Calculated properties

Within r2SCAN meta-GGA, In$_2$PAs (R$\bar{3}$m) is found to have a density of 5.076 g/cm³, a mean distance to the nearest neighbour of 2.478 Å, a lattice constant a of 4.237 Å, a lattice constant c of 42.36 Å and a mean distance from the In site to its 4 nearest neighbours of 2.674 Å.

Within DFT (PBEsol), MgZr$_4$Cu (P4/mmm) is found to have a volume of 20.5 Å³ per atom.

Within DFT (PBEsol), La2Zn2I (P-6m2) is found to have a lowest optical phonon at the zone centre (negative if imaginary) of 84.49 cm⁻¹, a resistivity from phonons at 300 K (in the basal plane) of 92.97 μΩ cm, a resistivity from phonons at 300 K (along c) of 63.50 μΩ cm, an electron-phonon coupling constant λ of 0.603 and an electrons' mean free path at 300 K of 2.747 nm.

NaInHfF6 (P312) was studied in DFT (PBEsol), where its hole mass (harmonic mean over directions) equals 1.613 m_e, its shear modulus (Hill average) equals 7.66 GPa, its Young's modulus (Hill average) equals 20.60 GPa, its elastic constant C11 equals 41.91 GPa and its elastic constant C12 equals 26.08 GPa.

CdZn7S5Se3 (P3m1) was studied in r2SCAN meta-GGA, where its lattice constant a equals 3.920 Å, its lattice constant c equals 25.76 Å, its density equals 4.685 g/cm³ and its mean distance to the nearest neighbour equals 2.369 Å.

Within r2SCAN meta-GGA, β1-Cu3Al (Fm-3m) (+2% biaxial strain in the (111) plane, other dimensions held) is found to have a density of states within about 0.2 eV of the Fermi level of 0.262 states/eV per atom, a mean Fermi velocity of 12.07 10⁵ m/s, an energy relative to the unstrained cell of 10.82 meV/atom and a mean in-plane stress, positive in tension of 6.883 GPa.

Within r2SCAN+SOC, Ca6Mg3CdAl2 (I4mm) is found to have a volume of 28.6 Å³ per atom.

Hf$_3$ZnAl$_3$Si$_2$ (P$\bar{6}$2m) was studied in mTASK, where its density of states within about 0.2 eV of the Fermi level equals 0.460 states/eV per atom.

Within r2SCAN meta-GGA, CaMgIn (P4/nmm) (at a pressure of 1 GPa) is found to have a volume of 27.2 Å³ per atom.

Rb$_2$BiIO$_6$ (Fm$\bar{3}$m) was studied in DFT (PBEsol), where its bulk modulus equals 111 GPa.

InAl$_3$P$_2$As$_2$ (R3m) (+2% (0001) biaxial strain, out-of-plane dimension fixed) was studied in SevenNet-0 (machine-learned potential), where its energy relative to the unstrained cell equals 9.285 meV/atom and its mean in-plane stress, positive in tension equals 3.022 GPa.

In$_3$GaAs$_3$Sb (Pm) (-1.5% axial strain in the [001] direction) was studied in SOGGA11 (remark: without LO-TO splitting), where its highest zone-center phonon equals 243 cm⁻¹.

Within HLE17, NaHg$_2$GaTe$_4$ (I$\bar{4}$2m) is found to have an electron effective mass of 0.09 electron masses.

La$_2$PtPdP$_2$ (P$\bar{6}$m2) (+2% (0001) biaxial strain) was studied in BLYP, where its lowest optical phonon at the zone centre (negative if imaginary) equals 50.53 cm⁻¹.

Within r2SCAN+SOC, Ge$_{11}$C (P3m1) is found to have a density of states within about 0.4 eV of the Fermi level of 0.085 states/eV per atom.

Within DFT (PBEsol), Hg3In3As2PSe3 (Cm) (+3% biaxial strain in the (010) plane) is found to have a volume of 28.9 Å³ per atom.

MgZnSe2 (Pna21) was studied in DFT (PBEsol), where its hole mass (harmonic mean over directions) equals 0.385 m_e, its shear modulus (Hill average) equals 19.45 GPa, its Young's modulus (Hill average) equals 52.22 GPa, its highest zone-centre vibration of the computed cell equals 291.7 cm⁻¹, its Poisson's ratio (Hill average) equals 0.343 and its longitudinal speed of sound in a polycrystal equals 4.376 km/s.

GaIn$_4$As$_5$ (Imm2) was studied in r2SCAN meta-GGA, where its density equals 5.501 g/cm³, its mean distance to the nearest neighbour equals 2.569 Å, its lattice constant a equals 4.252 Å, its lattice constant b equals 21.30 Å, its lattice constant c equals 6.025 Å and its mean distance from As to its 4 nearest neighbours equals 2.609 Å.

Within r2SCAN meta-GGA, Ca2CdZn3Te6 (P3m1) is found to have an electron effective mass of 0.16 electron masses.

Within DFT-LDA, delafossite AgAlO$_2$ (R$\bar{3}$m) (at a pressure of 3 GPa) is found to have a volume of 10.5 Å³ per atom. Experimentally, AgAlO2 (P63/mmc) at ambient pressure has a volume of 11.09 Å³/atom (diffraction).

Within r2SCAN meta-GGA, Na$_2$YSbTe$_4$ (P2/m) is found to have a lowest optical phonon at the zone centre (negative if imaginary) of 43.07 cm⁻¹, a mean electronic relative permittivity of 9.462 and a long-wavelength refractive index (mean over directions) of 3.076.

Within DD-RSH-CAM, ilmenite-type CaSnO$_3$ (-2% (0001) biaxial strain) is found to have a theoretical band gap of 6.72 eV. As measured, unstrained CaSnO3 (R-3) has a band gap of 4.4 eV (powder, optical absorption).

Mg$_3$TaNb$_2$N$_6$ (C2/m) was studied in DFT (PBEsol), where its volume equals 10.3 Å³ per atom.

Within DFT (PBEsol), CsRb2ScP2O8 (P-3m1) (remark: without LO-TO splitting) is found to have a highest zone-center phonon of 1113 cm⁻¹.

Within HSE06 hybrid DFT, Ta$_2$TiMo$_3$ (P4/mmm) (remark: doubtful: it includes the strain energy of another functional's geometry) is found to have a formation energy of -0.10 eV per atom.

Within r2SCAN meta-GGA, CdZn3S3Se (P3m1) is found to have a formation energy of -0.89 eV per atom.

Within OFR2, TiNbVW (F$\bar{4}$3m) (at a pressure of 6 GPa) is found to have a density of states within about 0.2 eV of the Fermi level of 1.604 states/eV per atom and a mean Fermi velocity of 3.899 10⁵ m/s.

Within DFT (PBEsol), RbScTe$_2$ (P6$_3$/mmc) is found to have a formation energy of -1.23 eV per atom.

Hf4RhIn (P4/mmm) (+1.2% biaxial strain in the (001) plane) was studied in HSE06 hybrid DFT, where its density of states within about 0.2 eV of the Fermi level equals 0.494 states/eV per atom, its energy relative to the unstrained cell equals 1.418 meV/atom and its mean in-plane stress, positive in tension equals 1.244 GPa.

Within r2SCAN+D3(BJ), Ba$_2$TiTaO$_6$ (P4/mmm) (in the unit cell of Ba$_2$ZrTaO$_6$) is found to have a density of states within about 0.2 eV of the Fermi level of 0.280 states/eV per atom.

Sr$_3$La$_4$O$_9$ (R3) was studied in r2SCAN meta-GGA, where its volume equals 18.7 Å³ per atom.

Within HSE06 hybrid DFT, YCo$_2$B$_2$ (I4/mmm) (remark: doubtful: it includes the strain energy of another functional's geometry) is found to have a formation energy of -0.38 eV per atom.